[rigid-ion Morse (force field)] tetragonal strontium zirconate in I4/mcm, no. 140: cell volume per atom = 14.1 A^3/atom; vs experiment: SrZrO3 (Pnma): volume = 13.79 Å³/atom (diffraction)
[SevenNet-0 (machine-learned potential)] L12-ordered Fe3Pt: cell volume per atom = 13.1 A^3/atom; vs experiment: volume = 12.97 Å³/atom (diffraction)
[GGA-PBEsol] CsCl-type cesium bromide: cell volume per atom = 38.2 A^3/atom
[DFT-LDA] AlIn2GaP4 in P-42m: cell volume per atom = 22.2 A^3/atom
[MACE-MPA-0+D3(BJ) (machine-learned potential)] ordered Ge0.25Si0.75O2 in P3, no. 143: cell volume per atom = 16.2 A^3/atom
[revPBE+D3(BJ)] As2F2NPSb4 in Cm, no. 8: cell volume per atom = 20.1 A^3/atom
[PET-MAD-S 1.6+D3(BJ) (machine-learned potential)] SnGe2N4 in P21/m: cell volume per atom = 13.6 A^3/atom
[PET-OMat-S (machine-learned potential)] ZnAs2 (zinc diarsenide) in I4_122, no. 98: cell volume per atom = 22.3 A^3/atom; vs experiment: ZnAs2 (P21/c): volume = 23.29 Å³/atom (diffraction)